Simulation summary

revPBE+D3 run on rock-salt AgBr [Fm-3m] finished: compressional wave velocity vp = 3.01 km s⁻¹, shear-wave speed = 1.24 km s⁻¹, Debye temperature = 139 K [measured: longitudinal speed of sound 2.9 km/s, Debye temperature 144 K (298 K, calorimetric, fitted to room-temperature data)]
r2SCAN meta-GGA run on rocksalt sodium chloride finished: compressional wave velocity vp = 4.89 km s⁻¹, shear-wave speed = 2.86 km s⁻¹, Debye temperature = 336 K [measured: longitudinal speed of sound 4.55 km/s (halite, isotropic polycrystalline average), transverse speed of sound 2.605 km/s (rock salt, 295 K, Hill average of measured single-crystal constants, ultrasonic pulse), Debye temperature 321 K (from elastic constants at 4.2 K)]